At the DFT (LDA) level, a slab cut parallel to the (10-11) plane of tellurium (Te) (about 10 Å thick, with S for the outermost Te) shows a CBM depth below vacuum of 5.25 eV.
At the r2SCAN+D3(BJ) level, a 2D form of hexagonal In2 S1 Se1 (space group P6₃mc, no. 186) (1 layer) (remark: doubtful) shows a CBM depth below vacuum of 4.38 eV.
At the PBE+D3(BJ) level, a sheet of InGaSe2 (space group P63mc) (1 layer) (remark: doubtful) shows a CBM depth below vacuum of 4.44 eV.
According to DFT-r2SCAN, the (10-11) surface of Sc2O3 (space group P-3m1) (10.3 Å film) has a CBM depth below vacuum of 1.74 eV.
According to optB88-vdW, the (11-20) surface of Al2CO (space group P-6m2) (5.2 Å film) has a CBM depth below vacuum of 3.37 eV.
According to DFT-PBEsol, tetragonal Al2 N1 P1 (100) (space group P-4m2, no. 115) (16.0 Å film) has a CBM depth below vacuum of 4.21 eV.
According to PBEsol+D3(BJ)+SOC, a 2D form of 1T-tin(IV) selenide (space group P-3m1, no. 164) (4 layers) has a CBM depth below vacuum of 5.34 eV. In experiments on SnSe2 (P-3m1), the electron affinity is 5.18 eV (n-type).
At the DFT-r2SCAN level, rock-salt lanthanum antimonide (110) (9.1 Å film) shows a CBM depth below vacuum of 3.51 eV.
According to PBE+D3(BJ), a 2D form of trigonal S3 Se4 Sn4 Te1 (space group P3m1, no. 156) (1 layer) has a CBM depth below vacuum of 5.24 eV.
According to DFT-PBEsol, cubic Bi1 Co1 Zr1 (110) (space group F-43m, no. 216) (4.4 Å film) has a CBM depth below vacuum of 3.80 eV.
At the DFT-PBE level, a 2D form of Mo3 S4 Se2 shows a CBM depth below vacuum of 4.08 eV.
According to WC, trigonal Cd1 Te2 Zn1 (11-20) (space group P3m1, no. 156) (8.8 Å film) has a CBM depth below vacuum of 3.64 eV.
At the HSE06@PBE level, rock-salt strontium telluride (110) (space group Fm-3m, no. 225) (9.4 Å film) shows a CBM depth below vacuum of 2.19 eV. In the lab, SrTe (Fm-3m) shows an electron affinity of 2.4 eV (temperature dependence of conductivity and thermionic emission).
At the DFT-PBE level, a (100) film of SnSiO4 (about 9 Å thick (on the ordered crystal's own axes), with S for the outermost O) shows a CBM depth below vacuum of 6.13 eV.
At the AM05 level, tetragonal As4 Ga1 In4 P1 (100) (space group I-4m2, no. 119) (6.3 Å film) shows a CBM depth below vacuum of 4.41 eV.
According to DFT-PBE, the (10-10) surface of HgZnSe2 (space group P63mc) (3.7 Å film) has a CBM depth below vacuum of 4.36 eV.